Simulation summary

| Compound | Space group | Theory | Remark | Result | experiment |
|---|---|---|---|---|---|
| K2PdO6H6 | R-3 | r²SCAN | - | rate of change of the band gap with pressure -11.0 meV/GPa; calculated band gap volume deformation potential 0.42 eV; calculated volume deformation potential of the minimum direct band gap 0.42 eV; bulk modulus 38.4 GPa | - |
| Ba(C2H2O4)(C2O4)·2H2O | C2/c | r2SCAN+rVV10 | - | rate of change of the band gap with pressure 37.6 meV/GPa; calculated band gap volume deformation potential -1.25 eV; bulk modulus 33.2 GPa | - |
| Y2MnO4(AsO4) | I-4m2 | r2SCAN+U | - | rate of change of the band gap with pressure 10.0 meV/GPa; calculated band gap volume deformation potential -1.34 eV; calculated volume deformation potential of the minimum direct band gap -1.40 eV; log-log slope of magnetic moment versus volume 0.23; bulk modulus 134 GPa | - |
| TiGeSe3 | P-1 | r2SCAN+rVV10 | - | rate of change of the band gap with pressure -25.5 meV/GPa; calculated band gap volume deformation potential 0.76 eV; calculated volume deformation potential of the minimum direct band gap 0.36 eV; log-log slope of magnetic moment versus volume 0.66; bulk modulus 29.8 GPa | - |
| K2NaInF6 | Fm-3m | r²SCAN | - | rate of change of the band gap with pressure 77.6 meV/GPa; calculated band gap volume deformation potential -3.60 eV; calculated volume deformation potential of the minimum direct band gap -4.26 eV; bulk modulus 46.4 GPa | - |
| Cs3OCl | Pnma | r2SCAN+rVV10 | - | rate of change of the band gap with pressure 222 meV/GPa; calculated band gap volume deformation potential -4.27 eV; calculated volume deformation potential of the minimum direct band gap -4.30 eV; bulk modulus 19.2 GPa | - |
| YLaBa3S6 | R-3c | r2SCAN+rVV10 | - | rate of change of the band gap with pressure -30.6 meV/GPa; calculated band gap volume deformation potential 1.53 eV; calculated volume deformation potential of the minimum direct band gap 1.25 eV; bulk modulus 50.1 GPa | - |
| CrF3 | Pnma | r2SCAN+U | - | rate of change of the band gap with pressure 26.2 meV/GPa; calculated band gap volume deformation potential -1.13 eV; calculated volume deformation potential of the minimum direct band gap -1.13 eV; log-log slope of magnetic moment versus volume 0.01; bulk modulus 43.3 GPa | CrF3 (R-3c): bulk modulus 29.2 GPa |
| CrN | Immm | r²SCAN | - | rate of change of the band gap with pressure -4.6 meV/GPa; calculated band gap volume deformation potential 1.23 eV; calculated volume deformation potential of the minimum direct band gap 0.76 eV; log-log slope of magnetic moment versus volume 0.50; bulk modulus 266 GPa | CrN (Pnma): bulk modulus 262 GPa (powder, 295 K, synchrotron XRD in a diamond-anvil cell) |
| Zn2CaF6 | P-31m | r²SCAN | - | rate of change of the band gap with pressure 27.9 meV/GPa; calculated band gap volume deformation potential -2.29 eV; calculated volume deformation potential of the minimum direct band gap -2.89 eV; bulk modulus 82.1 GPa | - |
| AgPO3 | P21/c | r²SCAN | - | rate of change of the band gap with pressure -21.9 meV/GPa; calculated band gap volume deformation potential 1.04 eV; calculated volume deformation potential of the minimum direct band gap 0.79 eV; bulk modulus 47.7 GPa | - |
| AlBiF6 | R-3 | r²SCAN | - | rate of change of the band gap with pressure -18.7 meV/GPa; calculated band gap volume deformation potential 0.35 eV; calculated volume deformation potential of the minimum direct band gap 0.35 eV; bulk modulus 18.6 GPa | - |
| K3InI6O18 | P-1 | r²SCAN | - | rate of change of the band gap with pressure -23.4 meV/GPa; calculated band gap volume deformation potential 0.69 eV; calculated volume deformation potential of the minimum direct band gap 0.52 eV; bulk modulus 29.6 GPa | - |
| BaTiAs2O8 | P-3 | r²SCAN | - | rate of change of the band gap with pressure -4.1 meV/GPa; calculated band gap volume deformation potential 0.18 eV; calculated volume deformation potential of the minimum direct band gap 0.05 eV; bulk modulus 44.6 GPa | - |
| SrTiAs2O8 | C2/m | r²SCAN | - | rate of change of the band gap with pressure 17.6 meV/GPa; calculated band gap volume deformation potential -0.95 eV; calculated volume deformation potential of the minimum direct band gap -1.13 eV; bulk modulus 54.2 GPa | - |
| SrSbF7 | P-1 | r²SCAN | - | rate of change of the band gap with pressure 2.1 meV/GPa; calculated band gap volume deformation potential -0.07 eV; calculated volume deformation potential of the minimum direct band gap -0.08 eV; bulk modulus 33.2 GPa | - |
| Ga3SnB4O12 | R32 | r²SCAN | - | rate of change of the band gap with pressure 1.8 meV/GPa; calculated band gap volume deformation potential -0.32 eV; calculated volume deformation potential of the minimum direct band gap -0.58 eV; bulk modulus 181 GPa | - |
| alpha-NbO2 | I41/a | r²SCAN | - | rate of change of the band gap with pressure 0.2 meV/GPa; calculated band gap volume deformation potential -0.06 eV; calculated volume deformation potential of the minimum direct band gap 0.61 eV; bulk modulus 237 GPa | bulk modulus 234.55 GPa (tetragonal, 298 K, isothermal, Hill average from single-crystal constants, ultrasonic pulse) |
| ZnB3O7H3 | P21/c | r²SCAN | - | rate of change of the band gap with pressure 75.2 meV/GPa; calculated band gap volume deformation potential -4.43 eV; calculated volume deformation potential of the minimum direct band gap -4.43 eV; bulk modulus 58.9 GPa | - |
| ZrK2F6 | C2/c | r²SCAN | - | rate of change of the band gap with pressure 11.3 meV/GPa; calculated band gap volume deformation potential -0.52 eV; calculated volume deformation potential of the minimum direct band gap -0.55 eV; bulk modulus 46.3 GPa | - |
| Sn5CaTe6 | C2/m | r2SCAN+rVV10 | - | rate of change of the band gap with pressure -53.4 meV/GPa; calculated band gap volume deformation potential 2.44 eV; calculated volume deformation potential of the minimum direct band gap 2.44 eV; bulk modulus 45.8 GPa | - |
| Fe2CsS3 | Cmcm | r2SCAN+rVV10 | - | rate of change of the band gap with pressure -33.0 meV/GPa; calculated band gap volume deformation potential 0.62 eV; calculated volume deformation potential of the minimum direct band gap 0.37 eV; log-log slope of magnetic moment versus volume 0.19; bulk modulus 18.7 GPa | - |
| C12H12AgN3O3S | P-1 | r2SCAN+rVV10 | - | rate of change of the band gap with pressure -65.2 meV/GPa; calculated band gap volume deformation potential 0.85 eV; calculated volume deformation potential of the minimum direct band gap 0.44 eV; bulk modulus 13.1 GPa | - |
| BaBS3 | P1 | r2SCAN+rVV10 | - | rate of change of the band gap with pressure -111 meV/GPa; calculated band gap volume deformation potential 3.26 eV; calculated volume deformation potential of the minimum direct band gap 2.89 eV; bulk modulus 29.4 GPa | - |
| BaDyFe2O5 | Pmma | r2SCAN+U | 4f levels left out; 4f moments left out | rate of change of the band gap with pressure -19.5 meV/GPa; calculated band gap volume deformation potential 2.69 eV; calculated volume deformation potential of the minimum direct band gap 2.80 eV; log-log slope of magnetic moment versus volume 0.17; bulk modulus 138 GPa | - |
| GeSi3O8 | P3221 | r²SCAN | - | rate of change of the band gap with pressure 61.9 meV/GPa; calculated band gap volume deformation potential -2.56 eV; calculated volume deformation potential of the minimum direct band gap -2.63 eV; bulk modulus 41.4 GPa | - |
| CsSn2As3O12 | R-3c | r²SCAN | - | rate of change of the band gap with pressure 118 meV/GPa; calculated band gap volume deformation potential -11.4 eV; calculated volume deformation potential of the minimum direct band gap -11.4 eV; bulk modulus 96.5 GPa | - |
| ordered GeTe0.5Se0.5 | R-3m | r²SCAN | - | rate of change of the band gap with pressure -78.0 meV/GPa; calculated band gap volume deformation potential 4.46 eV; calculated volume deformation potential of the minimum direct band gap 4.37 eV; bulk modulus 57.2 GPa | GeTe0.5Se0.5 (alloy, R3m): bulk modulus 43 GPa (synchrotron powder XRD in a diamond anvil cell) |
| K2Sr3Br8 | C2/m | r2SCAN+rVV10 | - | rate of change of the band gap with pressure 138 meV/GPa; calculated band gap volume deformation potential -2.01 eV; calculated volume deformation potential of the minimum direct band gap -1.42 eV; bulk modulus 14.6 GPa | - |
| RhTb7I12 | R-3 | r2SCAN+rVV10 | 4f levels left out | rate of change of the band gap with pressure -136 meV/GPa; calculated band gap volume deformation potential 2.58 eV; bulk modulus 19.0 GPa | - |
| ZnGe2F6 | C2/c | r²SCAN | - | rate of change of the band gap with pressure -99.4 meV/GPa; calculated band gap volume deformation potential 1.88 eV; calculated volume deformation potential of the minimum direct band gap 0.80 eV; bulk modulus 18.9 GPa | - |
| CsAgFeF6 | Pnma | r2SCAN+U | - | rate of change of the band gap with pressure 34.9 meV/GPa; calculated band gap volume deformation potential -1.39 eV; calculated volume deformation potential of the minimum direct band gap -1.30 eV; log-log slope of magnetic moment versus volume -0.09; bulk modulus 39.7 GPa | - |